Computed values

cubic MgSnO3 (space group Pm-3m) by hybrid DFT (HSE06) -> calculated band-gap energy 2.45 eV; vs experiment: MgSnO3 (phase not stated): optical gap 3.38 eV (film, direct allowed, spray-deposited from 1:1 Mg:Sn solution, annealed at 500 C, Tauc plot)
hexagonal LaPdPt3B (space group P6/mmm) by DFT (r2SCAN) -> calculated band-gap energy 0.00 eV
rhombohedral RbScTe2 (space group R-3m) by GW (G0W0 from r2SCAN) -> calculated band-gap energy 2.15 eV
monoclinic Sr2BeN2 (space group C2/m) by hybrid DFT (HSE06) -> calculated band-gap energy 1.36 eV
monoclinic SrP3 (space group C2/m) by DFT (r2SCAN) -> calculated band-gap energy 0.58 eV
orthorhombic ZrTi2O (space group Cmmm) by DFT (r2SCAN) -> calculated band-gap energy 0.00 eV
rhombohedral Y2SiTe (space group R-3m) by hybrid DFT (HSE06) -> calculated band-gap energy 0.00 eV
orthorhombic BaNiO2 (space group Cmcm) by DD-r2SCANH with spin-orbit coupling -> calculated band-gap energy 3.11 eV
Th3P4-type Th3As4 by hybrid DFT (HSE06) -> calculated band-gap energy 0.61 eV; vs experiment: band gap 0.43 eV (experimental value quoted from the Gmelin handbook)
cubic Pb3SnTe4 (space group Pm-3m) by hybrid DFT (HSE06) (remark: without spin-orbit coupling) -> calculated band-gap energy 0.36 eV
monoclinic Cu2Al2Te3Se (space group C2) by HSE06+D3 -> calculated band-gap energy 2.14 eV
trigonal Tl2SnSb2Se6 (space group P-3) by hybrid DFT (HSE06) -> calculated band-gap energy 1.08 eV
orthorhombic K2Mg3SiP4 (space group C222) by DFT (r2SCAN) -> calculated band-gap energy 1.58 eV
triclinic Ag2MgSiSe3S (space group P1) by DFT (r2SCAN) -> calculated band-gap energy 1.74 eV
orthorhombic TiSnO4 (space group Cmmm) by hybrid DFT (HSE06) -> calculated band-gap energy 3.40 eV
monoclinic Hg2Zn2TeS3 (space group C2) by G0W0 with spin-orbit coupling -> calculated band-gap energy 1.35 eV
rhombohedral ordered Hg0.2Cd0.8Te (space group R3m) by HSE06+D3 -> calculated band-gap energy 1.13 eV; vs experiment: Hg0.2Cd0.8Te (alloy, F-43m): band gap 1.05 eV (300 K, optical transmission)
orthorhombic SiTe (space group Cmcm) by hybrid DFT (HSE06) -> calculated band-gap energy 0.00 eV; vs experiment: SiTe (amorphous): optical gap 1.24 eV (mobility edge to mobility edge transition, pump-probe reflectivity)
SiO2 (space group Cm) by hybrid DFT (HSE06) -> calculated band-gap energy 7.41 eV; vs experiment: SiO2 (α-quartz, P3121): band gap 8.9 eV
InAl2P3 (space group Cc) by hybrid DFT (HSE06) -> calculated band-gap energy 2.31 eV
orthorhombic Mg2ZnSe2S (space group Cmc21) by GW (G0W0 from HSE06) -> calculated band-gap energy 4.47 eV
CaFe2O4-type SrIn2O4 by GW (G0W0 from r2SCAN) -> calculated band-gap energy 3.87 eV; vs experiment: band gap 3.6 eV (tunnel structure)
monoclinic U2V2O11 (space group P21/c) by hybrid DFT (HSE06) -> calculated band-gap energy 4.21 eV
zinc-blende AgI by hybrid DFT (HSE06) -> calculated band-gap energy 2.50 eV; vs experiment: band gap 2.8 eV (zincblende)